First-principles data

DFT-PBE run on tetragonal AgAlZr₂O₆ (P4/mmm, No. 123), lattice parameters set to AgAlTi₂O₆ values finished: theoretical bandgap = 0.00 eV
DFT (r2SCAN) run on YIn3N4 (Cmmm) finished: volume per atom = 13.1 A^3/atom
PBE+D3 run on cubic cadmium diarsenate (Fd3̄m, No. 227), lattice parameters set to Cd₂Sb₂O₇ values finished: near-Fermi-level density of states (DOS, window half-width ≈ 0.4 eV) = 0.172 states/eV per atom
DFT-PBE run on wurtzite magnesia, (0001)-plane biaxial strain: +1.5% (remark: without LO-TO splitting) finished: maximum zone-center phonon frequency (no LO-TO splitting) = 512 cm-1; vs experiment: unstrained MgO (rocksalt, Fm-3m): highest zone-centre phonon 401 cm⁻¹ (powder, IR absorption)